First-principles data

formula  symmetry  system  measured  method  remark  calculated minimum direct band gap [eV]
β-SnF2  P212121, No. 19  +2% uniaxial deformation along [100], cell otherwise fixed  -  rev-vdW-DF2  -  3.850
monoclinic In2GaAlO6  Cm, No. 8  -  -  HSE06@PBE  -  3.276
orthorhombic SrPbAsBr  Pmm2, No. 25  -  -  HSE06@PBE  -  1.620
Sb2Se2Te  -  two-dimensional structure  -  DFT (LDA)  -  0.980
ZrO2  P42/nmc  +3% biaxial strain in the (001) plane, other dimensions held  ZrO2 (tetragonal, P42/nmc): smallest direct gap 5.87 eV (film, nanostructure, 5 nm layers in Al2O3 nanolaminate, Al2O3 absorption subtracted, optical transmission and reflection)  PBE0@PBE  -  6.408
Zn2SSe  P3m1  +1% biaxial strain in the (0001) plane, other dimensions held  -  HSE06@PBE  -  2.343
monoclinic SnSi2O6  C2, No. 5  -1.6% biaxial strain parallel to (001)  -  HSE06@PBE  -  5.293
orthorhombic GaAl2N3  C222, No. 21  under biaxial strain of +3% in the (100) plane, other dimensions fixed  GaAl2N3 (alloy, P63mc): band gap 4.87 eV (film, optical transmittance and reflectance)  PBE0@PBE  -  4.623
monoclinic InGaS3  C2/m, No. 12  +0.5% biaxial strain parallel to (001)  unstrained InGaS3 (P61): band gap 2.73 eV (imaging spectroscopic ellipsometry)  GLLB-SC  -  1.968
hexagonal TiPBr  P-6m2, No. 187  -0.75% biaxial strain parallel to (0001)  -  PBE0  doubtful: the step to a band edge, which was taken from another method's bands, may not hold here  1.583
rhombohedral Sc2SeTe2  R-3m, No. 166  -  -  rev-vdW-DF2  -  0.970
HfSiO4  Cmmm  -  -  DFT-PBE  -  2.010
trigonal GaAl5N6  P31m, No. 157  -1% biaxial strain parallel to (11-20)  -  mBJ  -  4.849
rhombohedral BAlP2  R3m, No. 160  -  -  PBE+D3(BJ)  -  1.603
rhombohedral Cd2PI  R3m, No. 160  -  -  DFT-PBEsol  doubtful: the gap is so narrow that the bands may be crossed or inverted  0.043
tetragonal Ga4SbAs2P  P-42m, No. 111  -  -  mBJ  -  0.831